DFT results

CaGa2O4 (calcium gallium oxide) (space group No. 40) by r2SCAN → V/N 14 Å³/atom [measured: CaGa2O4 (P21/c): volume = 13.29 Å³/atom (diffraction)]